DFT results

CdPb₅S₅Se (P3m1, #156), +2% uniaxial strain along [0001], other dimensions held; HISS+SOC; computed direct band gap: 0.889 eV
Bi₂CdN₈P₂Zn₃ (P1, #1); HISS; computed direct band gap: 3.143 eV
Cs2CaGeCl6 (Fm-3m); r2SCAN; computed direct band gap: 4.121 eV
Mg2Cd3S5 (I-4m2), on the lattice of Mg2Cd3Se5; HSE06; computed direct band gap: 2.461 eV
AgLiO₄Sr₂ (P4/mmm, #123), +3% uniaxial strain along [001]; HSEsol; computed direct band gap: 2.530 eV; strain energy Es: 6.165 meV atom⁻¹; longitudinal stress in uniaxial tension (+) or compression (−): 4.867 GPa
O₆PbSn₂Sr (Imm2, #44); PBEsol+D3; computed direct band gap: 2.196 eV
Mg₂S₃TeZn₂ (Amm2, #38), at 4 GPa; HSE06; computed direct band gap: 2.076 eV
t-HfO₂, +1.8% shear strain between [001] and [110]; M06-2X; computed direct band gap: 9.373 eV [observed: unstrained HfO2 (monoclinic, P21/c): smallest direct gap 5.61 eV (powder, 300 K, diffuse reflectance)]
Sn3PO4F3 (R3); DD-r2SCANH; computed direct band gap: 6.190 eV [observed: band gap 4.31 eV (powder, 295 K, diffuse reflectance)]
Cl₂CsIn (C2/c, #15), on the lattice of CsInBr2; HSE06; computed direct band gap: 3.539 eV
Al₂GaInN₄ (R3m, #160), -2.4% biaxial strain in the (0001) plane; PBE0; computed direct band gap: 2.777 eV
GeHfO₈Zr₂ (Cmm2, #35); MGGAC; computed direct band gap: 3.224 eV
beta-Cu2HgI4 (I-42m); HSE06; computed direct band gap: 1.950 eV [observed: Cu2HgI4 (I-42m): band gap 1.96 eV (film, optical measurement)]
BiNaO₆Ti₂ (R3, #146); HISS; computed direct band gap: 4.676 eV [observed: Bi0.5Na0.5TiO3 (rhombohedral perovskite, R3c): band gap 3.3 eV]
AlGaIn₃N₅ (R3m, #160), +3% biaxial strain in the (10-10) plane; LDA (remark: doubtful: the gap is so narrow that the bands may be crossed or inverted); computed direct band gap: 0.035 eV
GaO₃Sb (Pcca, #54); r2SCAN; computed direct band gap: 1.994 eV
Ag₂CaCl₄ (C2/m, #12); evGW0@r2SCAN; computed direct band gap: 4.782 eV
BaSrAsI (R3m); PBEsol; computed direct band gap: 1.261 eV
AgBCd₂O₄ (I4̄2m, #121), on the lattice of AgZn2BO4; r2SCAN; computed direct band gap: 1.455 eV
P₂Pt (Pa3̄, #205), on the lattice of PtAs2; HSE06; computed direct band gap: 1.583 eV
AuLaO₂S (P2₁, #4), -3.6% biaxial strain in the (001) plane, other dimensions held; HSE06; computed direct band gap: 2.728 eV; strain energy Es: 20.87 meV atom⁻¹; mean in-plane stress σ∥ (positive = tensile): -4.852 GPa
O₈PtSSe (Cm, #8); HISS; computed direct band gap: 4.663 eV
AgLiTe₂Zn (P3m1, #156), on the lattice of NaLiZnTe2; CAM-B3LYP; computed direct band gap: 3.883 eV
BaAgAsSe3 (P21/m); MGGAC; computed direct band gap: 0.724 eV